- C15 Al2Ca in Fd-3m: r2SCANh stiffness matrix element C33 124 GPa, stiffness matrix element C44 44.7 GPa, stiffness matrix element C66 44.7 GPa
- yttrium barium copper oxide in Pmmm: vdW-DF2 stiffness matrix element C33 120 GPa, stiffness matrix element C44 43.1 GPa, stiffness matrix element C66 74.6 GPa
- AlB2-type hafnium diboride: optB88-vdW stiffness matrix element C33 441 GPa, stiffness matrix element C44 252 GPa, stiffness matrix element C66 256 GPa
- Tm-Zn compound TmZn in Pm-3m: LAK stiffness matrix element C33 106 GPa, stiffness matrix element C44 57.7 GPa, stiffness matrix element C66 57.7 GPa [measured: C44 = 52.2 GPa (300 K)]
- rock-salt RbI in Fm-3m: BLYP stiffness matrix element C33 17.6 GPa, stiffness matrix element C44 3.3 GPa, stiffness matrix element C66 3.3 GPa [measured: C44 = 2.8 GPa (295 K)]
- alpha-Cr2Zr: GGA-PBE stiffness matrix element C33 249 GPa, stiffness matrix element C44 58.4 GPa, stiffness matrix element C66 58.4 GPa
- tungsten in Im-3m: r2SCAN+D4 stiffness matrix element C33 565 GPa, stiffness matrix element C44 156 GPa, stiffness matrix element C66 156 GPa [measured: C44 = 151 GPa (bcc, single crystal, 298 K)]
- gamma-Ge3N4 in Fd-3m: vdW-DF-cx stiffness matrix element C33 372 GPa, stiffness matrix element C44 222 GPa, stiffness matrix element C66 222 GPa
- NaCl-type lanthanum monotelluride: GGA-PBEsol stiffness matrix element C33 162 GPa, stiffness matrix element C44 8.0 GPa, stiffness matrix element C66 8.0 GPa
- Mg2Pb in Fm-3m: GGA-PBEsol stiffness matrix element C33 67.5 GPa, stiffness matrix element C44 28.3 GPa, stiffness matrix element C66 28.3 GPa [measured: C44 = 30.9 GPa]
- NaCl-type cesium fluoride: optB86b-vdW stiffness matrix element C33 53.9 GPa, stiffness matrix element C44 6.9 GPa, stiffness matrix element C66 6.9 GPa [measured: C44 = 7.03 GPa (NaCl structure)]
- dolomite calcium magnesium carbonate in R-3: GGA-PBE stiffness matrix element C33 105 GPa, stiffness matrix element C44 36.6 GPa, stiffness matrix element C66 62.0 GPa [measured: C33 = 113 GPa (dolomite, 298 K), C44 = 40.5 GPa (Brillouin scattering)]
- calcium titanium silicate in C2/c: BEEF-vdW stiffness matrix element C33 235 GPa, stiffness matrix element C44 53.0 GPa, stiffness matrix element C66 68.7 GPa
- AlB2-type MgB2 in P6/mmm: MS2 stiffness matrix element C33 262 GPa, stiffness matrix element C44 74.6 GPa, stiffness matrix element C66 195 GPa
- indium vanadate-III: PBE+D3 stiffness matrix element C33 138 GPa, stiffness matrix element C44 43.9 GPa, stiffness matrix element C66 33.8 GPa
- rock-salt CaO in Fm-3m: BLYP stiffness matrix element C33 190 GPa, stiffness matrix element C44 76.1 GPa, stiffness matrix element C66 76.1 GPa [measured: C44 = 80.03 GPa (lime, single crystal, 298 K)]
- chalcopyrite copper aluminum disulfide in I-42d: vdW-DF3-opt2 stiffness matrix element C33 117 GPa, stiffness matrix element C44 48.1 GPa, stiffness matrix element C66 47.4 GPa
- delta-niobium nitride: SCAN stiffness matrix element C33 716 GPa, stiffness matrix element C44 75.4 GPa, stiffness matrix element C66 75.4 GPa [measured: C44 = 117 GPa (295 K, neutron scattering)]
- EuTiO3 in Pm-3m: HSE stiffness matrix element C33 359 GPa, stiffness matrix element C44 120 GPa, stiffness matrix element C66 120 GPa [measured: C44 = 116.3 GPa (cubic perovskite, single crystal, 288 K, resonant ultrasound spectroscopy)]
- Ti3SiC2 in P63/mmc: rVV10 stiffness matrix element C33 341 GPa, stiffness matrix element C44 146 GPa, stiffness matrix element C66 133 GPa
- zircon (ZrSiO4): vdW-DF3-opt2 stiffness matrix element C33 456 GPa, stiffness matrix element C44 105 GPa, stiffness matrix element C66 45.9 GPa [measured: C33 = 489.3 GPa (zircon, single crystal, 298 K, nonmetamict), C44 = 113.6 GPa (zircon, single crystal, set iii of three), C66 = 48.3 GPa (zircon, single crystal, 298 K, nonmetamict)]
- Mn3O4 in I41/amd: PBE+D3 (remark: D3 may have made this false) stiffness matrix element C33 143 GPa, stiffness matrix element C44 41.5 GPa, stiffness matrix element C66 24.1 GPa
- α-molybdenum disilicide: r2SCANh stiffness matrix element C33 563 GPa, stiffness matrix element C44 223 GPa, stiffness matrix element C66 212 GPa [measured: C33 = 514.5 GPa, C44 = 207 GPa (C11b, single crystal, 0 K values), C66 = 200 GPa (C11b, single crystal, 0 K values)]
- γ′-trinickel aluminide: optB88-vdW stiffness matrix element C33 248 GPa, stiffness matrix element C44 123 GPa, stiffness matrix element C66 123 GPa [measured: C44 = 125 GPa (L1_2, single crystal, 298 K)]
- GdCOB in Cm: optB86b-vdW stiffness matrix element C33 161 GPa, stiffness matrix element C44 26.6 GPa, stiffness matrix element C66 50.3 GPa
- β1-trinickel silicide: BLYP stiffness matrix element C33 260 GPa, stiffness matrix element C44 95.0 GPa, stiffness matrix element C66 95.0 GPa
- monoclinic arsenic telluride: optB86b-vdW stiffness matrix element C33 48.2 GPa, stiffness matrix element C44 42.8 GPa, stiffness matrix element C66 15.5 GPa
- zircon dysprosium vanadate: vdW-DF3-opt2 stiffness matrix element C33 316 GPa, stiffness matrix element C44 46.6 GPa, stiffness matrix element C66 17.1 GPa [measured: C66 = 15 GPa]
- Ti2GaN in P63/mmc: PBE0 stiffness matrix element C33 324 GPa, stiffness matrix element C44 134 GPa, stiffness matrix element C66 136 GPa
- cubic cesium lead chloride in Pm-3m: B3LYP stiffness matrix element C33 46.0 GPa, stiffness matrix element C44 5.4 GPa, stiffness matrix element C66 5.4 GPa [measured: C44 = 5.04 GPa (by ultrasound)]
- hcp hafnium in P63/mmc: PBE0 stiffness matrix element C33 236 GPa, stiffness matrix element C44 79.5 GPa, stiffness matrix element C66 75.0 GPa [measured: C33 = 196.9 GPa (single crystal, 300 K), C44 = 55.7 GPa (hcp, 298 K), C66 = 52 GPa (hcp, single crystal, 298 K, contains 4.1 mass% Zr)]
- half-Heusler CoHfSb: optB86b-vdW stiffness matrix element C33 287 GPa, stiffness matrix element C44 74.9 GPa, stiffness matrix element C66 74.9 GPa